Simulation summary

compound  symmetry  system  method  remark  calculated energy gap [eV]  experiment
Ga6As5Sb  P3m1  -  r2SCAN+D3(BJ)  doubtful: the gap is so narrow that the bands may be crossed or inverted  0.11  -
MoSn2S6  P-31m, No. 162  -  HSEsol  -  0.00  -
ScCu2Ni2In  P-4m2, No. 115  -  r²SCAN  -  0.00  -
Ti3PO2  P-3m1, No. 164  -  HSE06  -  0.00  -
hexagonal WSi2  P6222  -1.6% uniaxial strain along [1-100]  HSE06  -  0.45  WSi2 (hexagonal, P6222): band gap = 0.4 eV (film, from temperature dependence of resistivity, resistivity versus temperature)
α-nitrogen (N)  -  +0.75% shear strain between [001] and [110]  DD-r2SCANH  -  14.48  N2 (Pa-3): optical gap = 8.5 eV (film, 6 K, VUV absorption)
Ca2Al2O5 (dicalcium aluminate)  Immm, No. 71  on the lattice of Sr2Al2O5  evGW0@r2SCAN  -  4.86  -
WSi2C3  P3m1, No. 156  at 6 GPa  LDA  -  0.00  -